DFT results

When GaAlAs2 in #8 is calculated with HSE06 hybrid DFT, the calculated band gap is 1.5 eV.

When GaAl2As3 in I-4m2 is calculated with PBE+D3(BJ), the calculated band gap is 1.3 eV.

We ran PBE0@PBE on a 2D sheet of GeS (+1.2% biaxial strain in its plane) and found that its calculated band gap is 3.2 eV.

We ran GFN1-xTB (tight binding) on GeSi3C3Sn in #156 (+1.6% uniaxial strain along [11-20]) and found that its calculated band gap is 0.0 eV.

We ran optB88-vdW on alpha-LiFeO2-type InLiO2 and found that its calculated band gap is 1.9 eV. Experimentally, it has an optical gap of 4.0 eV (from a Tauc plot, at an unstated temperature, by diffuse reflectance, on a powder).

When alpha-cristobalite SiO2 in #92 is calculated with HSE06@PBE, the calculated band gap is 7.6 eV. Experiment gives SiO2 (amorphous, fused silica) a band gap of 9.0 eV (298 K).

We ran HSE06 hybrid DFT on a 2D sheet of AlPS4 and found that its calculated band gap is 3.2 eV.

When TaAs in #109 (+1% biaxial strain in the (001) plane) is calculated with DFT (PBEsol), the calculated band gap is 0.0 eV.

When Hf2SrBaO6 in #123 is calculated with RPBE, the calculated band gap is 3.7 eV.

When GaAlO3 in Cm is calculated with HSE06@PBE, the calculated band gap is 5.1 eV. Experiment gives GaAlO3 (alloy, R-3c) a band gap of 6.45 eV (film, XPS energy-loss onset).

We ran HSE06@PBE on BaSi6N8 in #44 (+1% biaxial strain in the (100) plane, other dimensions held) and found that its calculated band gap is 4.6 eV.

We ran HSE06 hybrid DFT on a 2D sheet of AlB3N2P2 (+3% biaxial strain in its plane) and found that its calculated band gap is 3.0 eV.

When AgLiF4 in #14 (at 5 GPa) is calculated with HSE06@PBE, the calculated band gap is 3.7 eV.

We ran HSE03 on ε-HFeO2 in #31 and found that its calculated band gap is 2.4 eV.

When Zn2STe in #115 (-2% biaxial strain in the (001) plane) is calculated with GLLB-SC, the calculated band gap is 1.6 eV. Experiment gives unstrained ZnS0.5Te0.5 (alloy) a band gap of 2.36 eV.

We ran HSE06@PBE on a 2D sheet of Bi2SeTe2 (+2% uniaxial strain in its plane, at right angles to a shortest lattice vector, other dimensions held) and found that its calculated band gap is 1.4 eV.

When Pt5Ba in #191 (+1% biaxial strain in the (11-20) plane, other dimensions held) is calculated with DFT (PBEsol), the calculated band gap is 0.0 eV.

We ran WC on Mg6S5Se in P3m1 and found that its calculated band gap is 2.6 eV.

When AlInO3 in #12 (on the lattice of GaAlO3) is calculated with DFT (PBE), the calculated band gap is 3.3 eV.

We ran revPBE on MnCoSr2O5 in #123 (+2.4% uniaxial strain along [001], other dimensions held) and found that its calculated band gap is 0.0 eV.

We ran GW (G0W0@PBE) on LaLi3PSb in #156 (on the lattice of Li3LaPAs) and found that its calculated band gap is 0.3 eV.

We ran PBE+D3(BJ) on Nb2Hf3Se8Te2 in #156 (on the lattice of Hf3V2Se8Te2) and found that its calculated band gap is 0.0 eV.

We ran LAK on MoVS4 in P-3m1 (-0.5% uniaxial strain along [1-100]) and found that its calculated band gap is 0.0 eV.

We ran DFT-LDA on ZnHgSeTe in #160 (-3% biaxial strain in the (10-10) plane) and found that its calculated band gap is 0.0 eV.

We ran HSE06@PBE on a 2D sheet of Bi2Sb4Se6Te3 (+2.4% biaxial strain in its plane) and found that its calculated band gap is 1.0 eV.

We ran DFT (PBE) on NbTaLiNaO6 in #146 (+0.75% biaxial strain in the (0001) plane) and found that its calculated band gap is 3.2 eV.

When InAlS3 in Cm (-3% uniaxial strain along [010]) is calculated with B3LYP, the calculated band gap is 2.0 eV.

When KNa2S3 in #38 (+2.25% uniaxial strain along [100]) is calculated with DFT-LDA, the calculated band gap is 0.9 eV.

We ran HSE06 hybrid DFT on ZrCdCSe in #156 and found that its calculated band gap is 1.6 eV.

We ran HSE06 hybrid DFT on Sn8SSe7 in #6 and found that its calculated band gap is 1.1 eV.

We ran PBE+SOC on a 2D sheet of MoWS4 (+1.5% uniaxial strain in its plane, at right angles to a shortest lattice vector) and found that its calculated band gap is 0.0 eV.

When Nb2SrC2 in #10 (+1% biaxial strain in the (010) plane) is calculated with DFT (PBEsol), the calculated band gap is 0.0 eV.